{"formula": "MoTaTe4", "sg": "P-6m2, #187", "xc": "PW91", "average DOS within approximately ±0.2 eV of the Fermi level [states/eV per atom]": 0.542}
{"formula": "Co8NbTi3", "sg": "P-4m2, #115", "case": "uniaxial strain ∥ [110]: +1%", "xc": "PET-OMat-S (machine-learned potential)", "strain energy [meV/atom]": 0.806, "uniaxial stress (tension positive) [GPa]": 2.086}
{"formula": "GaPtY", "sg": "P-62m, #189", "xc": "DFT-r2SCAN", "density ρ [g/cm3]": 10.02, "mean NN distance [angstrom]": 2.771, "lattice parameter a [angstrom]": 7.344, "unit-cell parameter c [angstrom]": 3.765, "mean Ga-site bond distance (CN = 4) [angstrom]": 2.718}
{"formula": "Ta5TiC6", "sg": "Cmmm", "case": "+1.5% uniaxial strain along [100]", "xc": "DFT-PBEsol", "calculated VBM–CBM gap [eV]": 0.0}
{"formula": "Li2CuTlAs2", "sg": "R3m", "case": "at 10 GPa", "xc": "DFT-PBE", "average DOS within approximately ±0.2 eV of the Fermi level [states/eV per atom]": 0.107}
{"formula": "copper gallium telluride (CuGaTe2)", "sg": "I4_1/amd, #141", "xc": "DFT-PBEsol", "shear sound speed (polycrystalline) [km/s]": 2.111, "Debye temperature from elastic wave velocities [K]": 251.0, "observed": "CuGaTe2 (I-42d): transverse speed of sound 2.12 km/s (by ultrasonic pulses); CuGaTe2 (chalcopyrite, I-42d): Debye temperature 182 K"}
{"formula": "NbW2Mo3", "sg": "C2/m", "case": "+1.6% biaxial strain in the (001) plane", "xc": "DFT (LDA)", "lattice parameter a [angstrom]": 10.10, "b lattice parameter [angstrom]": 3.187, "unit-cell parameter c [angstrom]": 6.234, "density ρ [g/cm3]": 13.14, "mean NN distance [angstrom]": 2.702, "shortest Mo–neighbor distance in the first coordination shell [angstrom]": 2.678}
{"formula": "lead iron tantalate (Pb2FeTaO6)", "sg": "Fm-3m, #225", "case": "in the ferromagnetic phase", "xc": "DFT-r2SCAN", "net magnetization [μB/atom]": 0.5}